Computed values

According to LDA+SOC, HgIn [R-3m, #166] (-2.4% biaxial strain in the (0001) plane) has a computed band gap of 0.0 eV. In the lab, unstrained HgIn (R-3m) shows a band gap of 0 eV (a metal, no gap).